First-principles data

- BrHgI [P-4m2], Cu_Hg defect (next to 4 Br), 1 out of 8: RPBE+D3 (remark: doubtful: the moment doesn't fit the electron count, so bands are partly filled on this k-mesh) theoretical widest gap in the density of states around EF 1.202 eV, theoretical HOMO-LUMO gap 0.000 eV [measured: undoped BrHgI (alloy, Cmc21): band gap 2.7 eV (approximate absorption edge from UV-vis diffuse reflectance)]
- ordered CdTe0.75Se0.25 [P-43m]: HSE06 theoretical widest gap in the density of states around EF 1.504 eV, theoretical HOMO-LUMO gap 1.504 eV
- SiGe [P21], Sb substituting for Si (site 7 of 8), 1 in 16: r2SCAN theoretical widest gap in the density of states around EF 0.662 eV, theoretical HOMO-LUMO gap 0.000 eV [measured: Si0.5Ge0.5 (alloy, amorphous): optical gap 1.45 eV (film, hydrogenated a-Si,Ge:H, about 50 at.% Ge, glow discharge, Tauc plot)]
- ordered Ga0.5Al0.5As0.5Sb0.5 [P3m1], Si_As defect, x_Si = 25%: PBEsol+D3(BJ) theoretical widest gap in the density of states around EF 0.288 eV, theoretical HOMO-LUMO gap 0.000 eV
- KLaO6Ti2 [P4/mmm], Hf_La defect, 1 out of 4: mBJ theoretical widest gap in the density of states around EF 2.583 eV, theoretical HOMO-LUMO gap 0.000 eV
- ordered In0.75Ga0.25Se0.5S0.5 [P3m1], P_S defect (site 2 of 2), 1 out of 8: PBE0 theoretical widest gap in the density of states around EF 0.885 eV, theoretical HOMO-LUMO gap 0.000 eV
- IMnSbSe2 [C2/m], Mn_Sb[0] defect, 30-atom supercell: LDA theoretical widest gap in the density of states around EF 0.504 eV, theoretical HOMO-LUMO gap 0.000 eV
- ordered SnGe0.5Si1.5N4 [Imm2]: LDA theoretical widest gap in the density of states around EF 1.256 eV, theoretical HOMO-LUMO gap 1.256 eV
- OZn: PBE0 theoretical widest gap in the density of states around EF 3.222 eV, theoretical HOMO-LUMO gap 3.222 eV [measured: band gap 3.4 eV (0 K)]
- ordered In0.5Al0.5N [P3m1], Li_i[0] defect, 36-atom supercell: PBE+D3(BJ) theoretical widest gap in the density of states around EF 0.958 eV, theoretical HOMO-LUMO gap 0.000 eV [measured: In0.5Al0.5N (alloy, wurtzite, P63mc): optical gap 2.56 eV (film, sputtered on sapphire, degenerate n-type 10^20-10^21 cm-3, Burstein-Moss shifted)]
- ordered Sn0.5Ge0.5O2 [P-3m1], H_i[0] defect, 24-atom supercell: LDA theoretical widest gap in the density of states around EF 1.318 eV, theoretical HOMO-LUMO gap 0.000 eV
- CuAu-ordered Ga0.5Al0.5N, V_Ga[0] defect, 32-atom supercell: HSE06@PBE theoretical widest gap in the density of states around EF 1.885 eV, theoretical HOMO-LUMO gap 0.985 eV, net spin magnetic moment per cell 3 Bohr magnetons, largest atomic spin magnetic moment 0.225 Bohr magnetons
- zircon-type LaO4V, Sn_V defect, 1 out of 6: LDA theoretical widest gap in the density of states around EF 2.922 eV, theoretical HOMO-LUMO gap 0.000 eV [measured: undoped LaO4V (monoclinic monazite, P21/c): band gap 3.4 eV (powder, 300 K, diffuse reflectance)]
- Al4BAs5 [Cm], Ti substituting for Al (site 3 of 4), 1 in 12: PBE0 theoretical widest gap in the density of states around EF 0.459 eV, theoretical HOMO-LUMO gap 0.382 eV, net spin magnetic moment per cell 1 Bohr magnetons, largest atomic spin magnetic moment 0.678 Bohr magnetons
- β-H2NiO2, V_O[0] defect, biaxially strained by +0.75% in the (0001) plane, cell of 45 atoms: PBEsol theoretical widest gap in the density of states around EF 0.526 eV, theoretical HOMO-LUMO gap 0.526 eV [measured: undoped H2NiO2 (P-3m1): band gap 3.5 eV (powder, UV-Vis diffuse reflectance edge)]
- Ba2ZrTiO6 [Fm-3m], N substituting for O, 8.33% N: HSE06 (remark: doubtful) theoretical widest gap in the density of states around EF 0.913 eV [measured: undoped Ba2ZrTiO6 (alloy, Pm-3m): band gap 3.3 eV (diffuse reflectance)]
- ordered W0.5Mo0.5Te2 [P-3m1], Cl_Te defect (site 1 of 4), 1 out of 24: HSEsol theoretical widest gap in the density of states around EF 0.369 eV, theoretical HOMO-LUMO gap 0.000 eV, net spin magnetic moment per cell 1 Bohr magnetons, largest atomic spin magnetic moment 0.288 Bohr magnetons
- SrSO3 [P21/m]: PBEsol theoretical widest gap in the density of states around EF 4.361 eV, theoretical HOMO-LUMO gap 4.361 eV
- AgCl5Na4 [Immm]: PBE0@PBE theoretical widest gap in the density of states around EF 5.049 eV, theoretical HOMO-LUMO gap 5.049 eV
- ordered Cd0.5Mg0.5S [P3m1]: r²SCANh theoretical widest gap in the density of states around EF 3.191 eV, theoretical HOMO-LUMO gap 3.191 eV
- In2Ga3AlN6 [P1], Sn substituting for In (site 1 of 2), 1 in 4: PBEsol+D3 theoretical widest gap in the density of states around EF 0.949 eV, theoretical HOMO-LUMO gap 0.000 eV
- AlAs3GaIn [P3m1]: HSE06 theoretical widest gap in the density of states around EF 1.007 eV, theoretical HOMO-LUMO gap 1.007 eV
- ordered CuGa0.5In0.5O2 [P-3m1], Zn_In defect, 1 out of 4: AM05 theoretical widest gap in the density of states around EF 0.799 eV, theoretical HOMO-LUMO gap 0.000 eV
- YLuTa2O8 [P2], Hf substituting for Ta (site 2 of 2), 1 in 4: PBEsol theoretical widest gap in the density of states around EF 3.913 eV, theoretical HOMO-LUMO gap 0.000 eV